DFT results

As measured, unstrained Cd2SnO4 (Pbam) has a volume of 12.51 Å³/atom (diffraction). r²SCAN predicts that Sr2PbO4-type cadmium stannate (+0.75% uniaxial strain parallel to [001]) has an atomic volume of 12.7 A^3/atom.

PET-OMat-S+D3(BJ) (machine-learned potential) gives monoclinic scandium dioxide (ScO2) (C2/m, monoclinic) (+1.5% uniaxial strain parallel to [100]) an atomic volume of 10.7 A^3/atom.

r²SCAN gives cubic Pb7Si (P-43m, cubic) an atomic volume of 38.7 A^3/atom.

PET-MAD-S 1.6 (machine-learned potential) predicts that tetragonal NiRh2YB (P4/mmm, tetragonal) (+2% uniaxial strain parallel to [100]) has an atomic volume of 14.2 A^3/atom.

HSE12 predicts that tetragonal BiRbFr2H5F (I4mm, tetragonal) has an atomic volume of 24.7 A^3/atom.

PET-MAD-S 1.6 (machine-learned potential) gives trigonal Zn5BeTe6 (P3m1, trigonal) an atomic volume of 27.6 A^3/atom.

MACE-MPA-0 (machine-learned potential) gives Ti2Mn2Al3Ga (I4mm) an atomic volume of 14.8 A^3/atom.

PET-OMat-S (machine-learned potential) gives trigonal WHfCrN3 (P3m1, trigonal) an atomic volume of 10.3 A^3/atom.

GGA-PBEsol predicts that triclinic Pt5Si (P-1, triclinic) has an atomic volume of 14.8 A^3/atom.

GGA-PBEsol gives tetragonal GaAg2LaS4 (I-4, tetragonal) an atomic volume of 24.2 A^3/atom.

GGA-PBEsol gives KY2NbO6 (C2/m) an atomic volume of 13.7 A^3/atom.

Measurements on InVO4 (Cmcm) find a volume of 13.53 Å³/atom (diffraction). DFT-LDA predicts that orthorhombic indium vanadate (InVO4) (Cmcm, orthorhombic) has an atomic volume of 13.2 A^3/atom.

Experimentally, unstrained Ti6O (P-31m) has a volume of 15.43 Å³/atom (diffraction). HSE predicts that trigonal Ti6O (P-31m, trigonal) (-1% isotropic strain within the (11-20) plane) has an atomic volume of 14.8 A^3/atom.

mBEEF gives orthorhombic PtSrAs (Fdd2, orthorhombic) an atomic volume of 23.1 A^3/atom.

In the lab, unstrained Mg2Si (Fm-3m) shows a volume of 21.22 Å³/atom (diffraction). r²SCAN predicts that Mg2Si (Fm-3m) (-1% biaxial strain in the (111) plane) has an atomic volume of 20.8 A^3/atom.

HSE predicts that rhombohedral Al2In3P2Sb3 (R3m, rhombohedral) has an atomic volume of 28.8 A^3/atom.

r²SCAN predicts that tetragonal CuAu2SbSe4 (I-42m, tetragonal) has an atomic volume of 25.5 A^3/atom.

SG4 gives tetragonal Ga2InMg9 (P4/mmm, tetragonal) an atomic volume of 20.7 A^3/atom.

HSE predicts that orthorhombic MoVTi2N2 (Imm2, orthorhombic) (-2% uniaxial strain parallel to [001]) has an atomic volume of 11.6 A^3/atom.

r²SCAN gives trigonal GeAl2ZrO6 (P-3m1, trigonal) an atomic volume of 11.4 A^3/atom.

DFT-LDA predicts that cubic PdRuP (F-43m, cubic) has an atomic volume of 13.9 A^3/atom.

HSE gives CsRbGeCl4 (I4mm) (-1% uniaxial strain along [110]) an atomic volume of 33.5 A^3/atom.

AM05 predicts that tetragonal Ga2CuLaCd (I-4m2, tetragonal) has an atomic volume of 19.9 A^3/atom.

Measurements on KIO3 (P1) find a volume of 17.76 Å³/atom (diffraction). DFT-LDA predicts that rhombohedral potassium iodate (KIO3) (R3c, rhombohedral) has an atomic volume of 15.7 A^3/atom.